Simulation summary

ordered In0.5Ga0.5Se in R3m, nanosheet, 4 layers
functional: r2SCAN+D3(BJ)
computed E_g: 0.92 eV

α-germanium selenide in Pnma, nanosheet, 4 layers
functional: HSE06@PBE
computed E_g: 1.31 eV
experiment: GeSe (Pnma): band gap = 1.26 eV (nanostructure, 4 layers, diffuse reflectance)

Sn3S4Se2 in C2/m, sheet, 1 layer
functional: r2SCAN+D3(BJ)
computed E_g: 1.27 eV

CdMg3Zn2Se6 in P3m1
functional: HSE03
computed E_g: 2.30 eV